1. Cs2OSe2Sn [C2/m]: r2SCAN+rVV10 atomic volume 35.3 A^3/atom
2. EuLi5S4 [R-3m]: r2SCAN meta-GGA atomic volume 18.6 A^3/atom
3. K2NaRhF6 [Fm-3m]: r2SCAN meta-GGA atomic volume 14.4 A^3/atom [observed: volume 14.62 Å³/atom (diffraction)]
4. Gd2O6W [P212121]: r2SCAN+U atomic volume 13.9 A^3/atom
5. CsF6GaTl2 [P-1]: HSE06 hybrid DFT atomic volume 19.4 A^3/atom
6. Li2TmScO4 [R-3m]: r2SCAN meta-GGA atomic volume 10.9 A^3/atom
7. sulvanite-type copper niobium sulfide: DFT (PBE) atomic volume 21.3 A^3/atom [observed: volume 20.80 Å³/atom (294 K, diffraction)]
8. Ga2IrY [P63/mmc]: r2SCAN meta-GGA atomic volume 18.8 A^3/atom
9. NaO2V [C2/m]: r2SCAN meta-GGA atomic volume 10.3 A^3/atom
10. AgFeO2 [Pna21]: r2SCAN+U atomic volume 13.9 A^3/atom [observed: AgFeO2 (R-3m): volume 12.39 Å³/atom (diffraction)]
11. Li2Mg3P4Zn2 [P-42m]: r2SCANh atomic volume 18.5 A^3/atom
12. G-phase Co16Sc6Si7: r2SCAN meta-GGA atomic volume 12.7 A^3/atom
13. KOH·4H2O [I41md], no spin: r2SCAN+rVV10 atomic volume 7.8 A^3/atom [observed: KH9O5 (P21/c): volume 9.34 Å³/atom (diffraction)]
14. Au5Sr [P6/mmm]: DFT (PBE) atomic volume 21.9 A^3/atom [observed: volume 21.10 Å³/atom (diffraction)]
15. palladium thiophosphate [P-3m1]: DFT (PBE) atomic volume 26.7 A^3/atom [observed: volume 22.54 Å³/atom (diffraction)]
16. double perovskite Ba2MnO6Re: r2SCAN meta-GGA atomic volume 13.6 A^3/atom
17. La3Al2Ge2 [Immm]: DFT (PBE) atomic volume 26.3 A^3/atom
18. RbKSrBr4 [Imma]: r2SCAN meta-GGA atomic volume 44.3 A^3/atom
19. antiperovskite Mn3NSn [Pm-3m]: r2SCAN meta-GGA atomic volume 13.7 A^3/atom
20. PdSe2Tl2 [Pbam]: r2SCAN meta-GGA atomic volume 26.2 A^3/atom
21. MgNiGe [P4/nmm]: r2SCAN+rVV10 atomic volume 15.4 A^3/atom [observed: MgNiGe (Pnma): volume 15.25 Å³/atom (293 K, diffraction)]
22. potassium germanium bromide [Cmc21]: r2SCAN+rVV10 atomic volume 30.1 A^3/atom
23. NbCo2Be [Fm-3m]: r2SCAN meta-GGA atomic volume 11.9 A^3/atom
24. ErPt2Si2 [P4/nmm]: r2SCAN meta-GGA atomic volume 16.9 A^3/atom
25. SrCuSb2 [P4/nmm]: r2SCAN meta-GGA atomic volume 26.4 A^3/atom
26. CrInMnRu [F-43m]: r2SCAN meta-GGA atomic volume 15.6 A^3/atom
27. NaMnZr2F11 [C2/m]: r2SCAN+U atomic volume 14.7 A^3/atom [observed: volume 14.37 Å³/atom (293 K, diffraction)]
28. S8Sc5Tl [C2/m]: r2SCAN meta-GGA atomic volume 22.5 A^3/atom
29. spinel MgTi2S4 [Fd-3m]: r2SCAN meta-GGA atomic volume 19.8 A^3/atom
30. AlF6Rb3 [Fm-3m]: r2SCAN meta-GGA atomic volume 17.4 A^3/atom
31. BiCsO8Se2 [P-3]: r2SCAN meta-GGA atomic volume 19.1 A^3/atom
32. strontium fluorosilicate [R-3]: r2SCAN meta-GGA atomic volume 11.6 A^3/atom